[EAM (force field)] trigonal Ti3Co2Cu (P-3m1): volume per atom = 14.3 Å3/atom
[HSE06] monoclinic MgAgF4 (P2_1/c): softest optical mode frequency at q = 0 (negative if unstable) = -378.8 cm^-1
[PBEsol] monoclinic HfO2 (P21/c), at 4 GPa: volume per atom = 11.0 Å3/atom; vs measured: HfO2 (P21/c) at ambient pressure: volume = 11.53 Å³/atom (diffraction)
[r²SCAN] cubic Gd3GaC (Pm-3m): volume per atom = 23.6 Å3/atom
[HSE06] tetragonal BeHg2Zn2Se5 (I-4m2): lattice parameter a = 4.040 Å, lattice constant c = 29.53 Å, density = 6.447 g cm⁻³, mean nearest-neighbor separation = 2.456 Å, shortest Zn–neighbor distance in the first coordination shell = 2.462 Å, longest Zn bond length in the first coordination shell = 2.472 Å
[PBEsol] Ga2S3 (I41md): formation enthalpy = -0.68 eV/atom; vs measured: Ga2S3 (Cc): formation enthalpy = -516 kJ/mol, or -1.07 eV/atom (298 K, thermochemical tables)
[PBEsol] rhombohedral CdTl4P4S (R3m), constrained to the CdIn4P4S lattice (remark: without LO-TO splitting): highest optical phonon frequency at Γ = 328 cm^-1
[r²SCAN] trigonal InGaTe (P3m1): DOS within ~0.2 eV of EF = 0.305 states/eV per atom, avg. Fermi velocity vF = 8.125 10⁵ m/s